Simulation summary

SnGePAs (space group Cm)
functional: PET-OMat-S (machine-learned potential)
volume: 22 Å³/atom

In2SeS, atomically thin sheet, bilayer, one layer rotated by 180°, Se directly above S
functional: r²SCAN+rVV10
remark: doubtful
ionization potential: 6.4 eV

Pt2NiPdGe4 (space group P2_1, #4), SL with (m, n) = (2, 2)
functional: SevenNet-l3i5 (machine-learned potential)
volume: 16 Å³/atom

PdPtSi2 (space group Pmn21), 2 + 2 superlattice
functional: GGA-PBE
remark: doubtful: it includes the strain energy of another functional's geometry
formation energy: -0.6 eV/atom

Ba2TaSnO6 (space group Fm-3m, #225), SL with (m, n) = (1, 1)
functional: MACE-MPA-0 (machine-learned potential)
formation energy: -2.7 eV/atom

Ni2SSe (space group P-6m2)
functional: GGA-PBE
density of states within about 0.4 eV of the Fermi level: 0.743 states/eV per atom

ScGaAlBP4 (space group P1, #1), SL with (m, n) = (2, 2)
functional: GGA-PBE
formation energy: -0.4 eV/atom

defect chalcopyrite CdAl2S4 (space group I-4, #82)
functional: PBE+D3(BJ)
theoretical band gap: 2.7 eV
experimental value: band gap 3.82 eV (single crystal, 295 K, transmittance and reflectance)